First-principles data

RhIBr2 in C2/m; HSE06; calculated smallest direct band-gap energy E_g,dir: 2.17 eV; bandgap calculated with spin–orbit coupling (SOC): 2.06 eV; calculated SOC-corrected minimum direct gap: 2.14 eV
CeLa2Te6Tl3 in C2/m, monoclinic; r²SCAN+rVV10; calculated smallest direct band-gap energy E_g,dir: 1.02 eV; bandgap calculated with spin–orbit coupling (SOC): 0.92 eV
Rb2Sb2Se6Ti in C2/m, monoclinic; HSE06; calculated smallest direct band-gap energy E_g,dir: 1.07 eV; bandgap calculated with spin–orbit coupling (SOC): 1.00 eV; calculated SOC-corrected minimum direct gap: 1.04 eV
vacancy-ordered double perovskite Cl6Cs2Te; HSE06; calculated smallest direct band-gap energy E_g,dir: 3.52 eV; bandgap calculated with spin–orbit coupling (SOC): 3.16 eV; calculated SOC-corrected minimum direct gap: 3.40 eV [experiment: optical gap = 2.51 eV (powder, optical absorption edge)]